First-principles data

AsMoP (Cm, No. 8) / DFT-r2SCAN / shortest distance from Mo to its first shell of neighbours: 2.483 Å / longest distance from Mo to its first shell of neighbours: 3.249 Å
ordered Sr0.5Ca0.5Te (P4/mmm, No. 123) / rVV10 (remark: doubtful) / mean electron effective mass: 0.35 m_e
Al3Ru2W3 (Pmm2, No. 25) / DFT-PBE / volume: 14.9 Å³/atom
BiAlSe3 (R3c) / DFT-PBE / mean electron effective mass: 0.96 m_e
O3PbTi (R3m, No. 160) / DFT (LDA) / volume: 12.0 Å³/atom; vs experiment: O3PbTi (P4mm): volume 12.63 Å³/atom (diffraction)
Ga3PAs2 (Imm2), on the lattice of In3PAs2 / PET-OMAD-S (machine-learned potential) / bulk modulus: 21 GPa
InAlO3 (R3c), +0.5% biaxial strain in the (11-20) plane / HSE06@PBE / theoretical band gap: 4.01 eV
HgZn5SeTe5 (P3m1) / DFT-PBEsol / density: 6.151 g/cm³ / mean distance to the nearest neighbour: 2.602 Å / lattice constant a: 4.278 Å / lattice constant c: 21.20 Å / mean distance from the Hg site to its 4 nearest neighbours: 2.759 Å
Cr2N8Ta5W (C2/m, No. 12) / DFT-PBEsol / volume: 9.9 Å³/atom
Ca5Fe17Ge8 (Amm2, No. 38) / DFT-PBE / formation energy: -0.14 eV/atom
Li2NbSe2 (P-4m2), +2.4% biaxial strain in the (001) plane / BLYP / volume: 22.6 Å³/atom
Pb2HfTiO6 (P4mm), started as P4mm / DFT-PBE / volume: 13.9 Å³/atom
LiS2Sb (P4/mmm, No. 123) / DFT-PBEsol / density: 4.121 g/cm³ / mean distance to the nearest neighbour: 2.616 Å / lattice constant a: 3.854 Å / lattice constant c: 5.232 Å / shortest distance from Li to another atom: 2.616 Å
CuO (P4_2/mmc, No. 131), (001) biaxial strain, ε = +1.5% / PET-OMat-S (machine-learned potential) (remark: without LO-TO splitting) / highest zone-center phonon frequency: 523 cm-1; vs experiment: unstrained CuO (monoclinic tenorite, C2/c): highest zone-centre phonon 633.5 cm⁻¹ (powder, in situ Raman)
Cs3F6Yb (Fm-3m, No. 225) / SevenNet-0 (machine-learned potential) / lowest optical phonon at the zone centre (negative if imaginary): -45.14 cm⁻¹
ordered SnS0.5Se0.5 (R-3m, No. 166), lattice parameters set to Pb2SSe values / DFT (LDA) / bulk modulus: 49 GPa
GaN8Sc4Y3 (Pmmm, No. 47), under uniaxial strain of -1% in the [100] direction / PET-MAD-S 1.6 (machine-learned potential) / energy relative to the unstrained cell: 1.235 meV/atom / uniaxial stress, positive in tension: -3.207 GPa
S5TaV (Pm, No. 6) / DFT (LDA) / mean distance from the S site to its first shell of neighbours: 2.361 Å
Ba3LaSi8 (Cmmm, No. 65) / DFT-PBEsol / volume: 23.5 Å³/atom
D03 Fe3Ga (Fm-3m, No. 225) / PET-OMat-S (machine-learned potential) (remark: without LO-TO splitting) / highest zone-center phonon frequency: 267 cm-1
Co4Fe2MnNi5 (Pmmm, No. 47), +3.6% strain along [001], no Poisson relaxation / DFT-PBEsol (remark: doubtful) / energy relative to the unstrained cell: 10.63 meV/atom
Ge5Si5Sn2 (P1, No. 1), [010]–[001] shear strain: +2.25% / GFN1-xTB (tight binding) / energy relative to the unstrained cell: 0.958 meV/atom / shear stress: 0.564 GPa
L10 FeNi (P4/mmm, No. 123), under 1.5 GPa / EAM (force field) / volume: 11.2 Å³/atom; vs experiment: FeNi (P4/mmm) at ambient pressure: volume 11.49 Å³/atom (diffraction)
BO4Sb (I4_1/amd, No. 141) / SevenNet-0 (machine-learned potential) (remark: without LO-TO splitting) / highest zone-center phonon frequency: 948 cm-1